Simulation summary

crystal & space group & system & method & remark & highest optical phonon frequency at Γ [cm-1] & experimental value \\
\hline
cubic AuNi$_{4}$Yb & F-43m, cubic & - & PBEsol & without LO-TO splitting & 326 & - \\
rhombohedral V$_{2}$BaAs$_{2}$O$_{11}$ & R-3m, rhombohedral & using the BaTa$_{2}$As$_{2}$O$_{11}$ cell parameters & PBEsol & without LO-TO splitting & 871 & - \\
orthorhombic Sb$_{4}$Se$_{3}$ & Pnma, orthorhombic & P = 1 GPa & r2SCAN+D3(BJ) & without LO-TO splitting & 221 & - \\
hexagonal Ni$_{3}$SrSi$_{2}$ & P6/mmm, hexagonal & - & vdW-DF2 & without LO-TO splitting & 287 & - \\
rhombohedral CoGaLa$_{2}$O$_{6}$ & R-3, rhombohedral & using the La$_{2}$InGaO$_{6}$ cell parameters & r2SCAN & without LO-TO splitting & 593 & - \\
Ti2In2N & R-3m & - & MACE-MPA-0 (machine-learned potential) & without LO-TO splitting & 479 & - \\
orthorhombic TeO$_{2}$ (tellurium(IV) oxide) & Fdd2, orthorhombic & P = 15 GPa & PBEsol & without LO-TO splitting & 703 & TeO2 (P43212) at ambient pressure: highest zone-centre phonon = 786 cm⁻¹ (single crystal, 85 K, Raman scattering) \\
rhombohedral AgSr & R-3m, rhombohedral & - & r2SCAN & without LO-TO splitting & 158 & - \\
monoclinic ZnCaF$_{5}$ & C2/c, monoclinic & using the SrZnF$_{5}$ cell parameters & r2SCAN & without LO-TO splitting & 509 & - \\
rhombohedral BiOsBa$_{2}$O$_{6}$ & R-3, rhombohedral & - & HSE06 & not the ground state; without LO-TO splitting & 756 & - \\
Ir1 Li1 Se2 & P-3m1 & - & SevenNet-l3i5 (machine-learned potential) & without LO-TO splitting & 210 & - \\
tetragonal Al$_{2}$AgNaS$_{4}$ & I-4, tetragonal & (001)-plane biaxial strain: -2% & CHGNet 0.3.0 (machine-learned potential) & without LO-TO splitting & 363 & - \\
cubic CuNiTe & F-43m, cubic & P = 20 GPa & LDA & without LO-TO splitting & 292 & - \\
rhombohedral Nb$_{5}$Mn$_{2}$ & R-3m, rhombohedral & - & SevenNet-l3i5 (machine-learned potential) & without LO-TO splitting & 242 & - \\
orthorhombic AlAg$_{2}$Ca$_{3}$ & Cmmm, orthorhombic & - & PBEsol & without LO-TO splitting & 239 & - \\
monoclinic SnIrTe & P2$_{1}$/c, monoclinic & - & PBEsol & without LO-TO splitting & 225 & - \\
Ba2IrO3 & Immm & - & HSE06 & without LO-TO splitting & 711 & - \\
orthorhombic Cd$_{2}$MgTe$_{3}$ & Cmc2$_{1}$, orthorhombic & uniaxial [001] strain of -2.25% & r2SCAN & without LO-TO splitting & 251 & - \\
monoclinic HgPb$_{5}$Se$_{6}$ & C2/m, monoclinic & - & PET-MAD-S 1.6 (machine-learned potential) & without LO-TO splitting & 142 & - \\
NiPt & R-3m & +0.75% biaxial strain in the (10-10) plane & PBEsol & without LO-TO splitting & 252 & - \\
Ag2CdGeTe2Se2 & C2 & +1.5% biaxial strain in the (100) plane & r2SCAN & without LO-TO splitting & 249 & - \\
GeTe2 & P41212 & - & PBEsol & without LO-TO splitting & 228 & - \\
Ti3Mo3RhCu & R3 & - & PET-MAD-S 1.6 (machine-learned potential) & without LO-TO splitting & 315 & - \\
tetragonal ordered In$_{0.5}$Al$_{0.5}$P$_{0.25}$As$_{0.75}$ & P-4m2, tetragonal & - & HSE06 & without LO-TO splitting & 377 & - \\